Simulation summary

Q: What does HSE give for TlI (space group P63/mmc)?
A: The calculated min. direct gap is 2.21 eV.
Experiment gives TlI (Cmcm) a band gap of 2.79 eV.

Q: What does HSE give for orthorhombic bismuth tellurobromide (space group Pnma, No. 62)?
A: The calculated min. direct gap is 1.79 eV.
Experiment gives BiTeBr (P3m1) a smallest direct gap of 0.5 eV (295 K, absorption edge).

Task: estimate the HSE result for triclinic Sm3AuO6 (space group P-1, No. 2) (remark: 4f levels left out).
Answer: calculated min. direct gap 3.58 eV

Task: estimate the r2SCAN+rVV10 result for rhombohedral MnVO3 (space group R-3, No. 148).
Answer: calculated min. direct gap 0.26 eV

Task: estimate the r2SCAN+rVV10 result for tetragonal Li4CdWN4 (space group I-42m, No. 121).
Answer: calculated min. direct gap 2.36 eV

Task: estimate the r²SCAN result for rhombohedral LiGdSe2 (space group R-3m, No. 166).
Answer: calculated min. direct gap 2.01 eV

Task: estimate the HSE result for TlOF (space group Fddd).
Answer: calculated min. direct gap 0.68 eV

Task: estimate the HSE result for rhombohedral LiAu3S2 (space group R-3m, No. 166).
Answer: calculated min. direct gap 3.00 eV

Q: What does HSE give for corundum-type Mg4Ta2O9 (space group P-3c1)?
A: The calculated min. direct gap is 6.03 eV and the mass density is 6.20 g/cm3.

Task: estimate the GGA-PBE result for tetragonal La2MnAlO6 (space group I4/m, No. 87).
Answer: calculated min. direct gap 0.94 eV

Q: What does r²SCAN give for orthorhombic La2Ni2O5 (space group Pbam, No. 55)?
A: The calculated min. direct gap is 1.14 eV.

Q: What does HSE give for monoclinic Ba2NdTaO6 (space group C2/m, No. 12) (remark: 4f levels left out)?
A: The calculated min. direct gap is 5.28 eV.

Task: estimate the HSE result for trigonal silver aluminum sulfide (space group P3m1, No. 156).
Answer: calculated min. direct gap 2.97 eV
In the lab, AgAlS2 (I-42d) shows a band gap of 3.13 eV (single crystal, room-temperature gap).

Task: estimate the HSE result for monoclinic KSn (space group C2/c, No. 15).
Answer: calculated min. direct gap 1.28 eV

Q: What does HSE give for calcite-type titanium borate (space group R-3c, No. 167)?
A: The calculated min. direct gap is 2.66 eV.

Q: What does HSE give for monoclinic SiICl2 (space group C2/m, No. 12)?
A: The calculated min. direct gap is 4.78 eV.